With HSE12, we obtain for CaAuInGa (No. 12) (at p = 1.5 GPa) an atomic volume of 21.3 Å3/atom.
Calculations on rock-salt HfC (under uniaxial strain of +1% in the [110] direction) with GGA-PBEsol yield an atomic volume of 12.3 Å3/atom.
With PET-MAD-S 1.6 (machine-learned potential), we obtain for ScZrN (No. 187) (biaxially strained by +1.5% in the (11-20) plane) an atomic volume of 16.2 Å3/atom.
With HSEsol+SOC, we obtain for Ti2HfNbRu4 (No. 123) an atomic volume of 14.9 Å3/atom.
Calculations on Ba2CuZn (No. 160) with vdW-DF yield an atomic volume of 37.8 Å3/atom.
With r2SCAN+rVV10, we obtain for Rh2NiInB (No. 123) an atomic volume of 13.0 Å3/atom.
With PET-OMat-S (machine-learned potential), we obtain for MoAu2Cu (P4/mmm) an atomic volume of 15.7 Å3/atom.
With optB88-vdW, we obtain for Al4BAs5 (R3m) an atomic volume of 21.7 Å3/atom.
With r2SCAN+D3(BJ)-ATM+SOC, we obtain for Fr2Se2S (No. 36) an atomic volume of 39.2 Å3/atom.
With HSE06 hybrid DFT, we obtain for Au2InSn7 (No. 1) an atomic volume of 25.2 Å3/atom.
With GGA-PBEsol, we obtain for Ba4Zn (I4/mmm) an atomic volume of 47.1 Å3/atom.
With PET-OMat-S (machine-learned potential), we obtain for HfPbO4 (No. 47) an atomic volume of 13.7 Å3/atom.
Calculations on AuHg2GaS4 (No. 121) with MS1 yield an atomic volume of 23.6 Å3/atom.
With GGA-PBEsol, we obtain for Au2MnGeS4 (No. 82) an atomic volume of 20.8 Å3/atom.
In experiments on Zr3In (Pm-3m), the volume is 22.18 Å³/atom (diffraction). Calculations on Zr3In (No. 194) with TPSS yield an atomic volume of 22.1 Å3/atom.
With PET-OMAD-S (machine-learned potential), we obtain for MgCdSSe (No. 156) an atomic volume of 25.3 Å3/atom.
With rVV10, we obtain for Hf2PTe2 (No. 12) an atomic volume of 25.4 Å3/atom.
Calculations on Ag4TiTe4 (No. 121) with GGA-PBEsol yield an atomic volume of 28.0 Å3/atom.
Calculations on Ba2Mg2O2SeTe (P3m1) with r2SCAN meta-GGA yield an atomic volume of 25.8 Å3/atom.
With MS-PBEl, we obtain for CoTe (P63/mmc) an atomic volume of 16.9 Å3/atom.
In the lab, AlSb (F-43m) shows a volume of 28.86 Å³/atom (diffraction). With r2SCAN+rVV10, we obtain for cubic AlSb an atomic volume of 29.2 Å3/atom.
Calculations on D022 VAl3 (No. 139) (biaxially strained by -0.5% in the (110) plane) with HISS yield an atomic volume of 14.1 Å3/atom.
With GGA-PBEsol, we obtain for Al4N3As (Cm) an atomic volume of 13.0 Å3/atom.
Calculations on Nb2CrMn3 (P4/mmm) with MACE-MPA-0 (machine-learned potential) yield an atomic volume of 13.6 Å3/atom.
Calculations on zinc-blende AlP with DFT-LDA yield an atomic volume of 20.1 Å3/atom.
Calculations on Zn3Se2S (No. 36) with PET-MAD-S 1.6 (machine-learned potential) yield an atomic volume of 21.7 Å3/atom.
With PET-OMat-S (machine-learned potential), we obtain for Rb2K2CdBi2 (R-3m) an atomic volume of 51.1 Å3/atom.
Calculations on Cd5Se4Te (No. 160) with Hartree-Fock yield an atomic volume of 32.6 Å3/atom.
Calculations on SiGe (No. 156) (biaxially strained by +4.5% in the (0001) plane) with r2SCAN meta-GGA yield an atomic volume of 23.0 Å3/atom.
Calculations on Ga4AsBi3 (No. 160) with r2SCAN meta-GGA yield an atomic volume of 29.7 Å3/atom.
Calculations on BaCa4Cd (P4/mmm) (-3% biaxial strain in the (001) plane) with AM05 yield an atomic volume of 36.9 Å3/atom.
When InN (P63mc) is measured, the volume is 15.39 Å³/atom (diffraction). Calculations on InN (No. 187) with GGA-PBEsol yield an atomic volume of 13.0 Å3/atom.